Al$_{2}$ZrO$_{5}$ in Cmcm, +2.25% shear strain between [100] and [001]; PBE; calculated direct band gap 5.023 eV
orthorhombic barium titanate, +2% biaxial strain in the (001) plane; rigid-ion Morse (force field) (remark: doubtful); volume per atom 13 A^3/atom; vs observed: unstrained BaTiO3 (Amm2): volume = 12.87 Å³/atom (diffraction)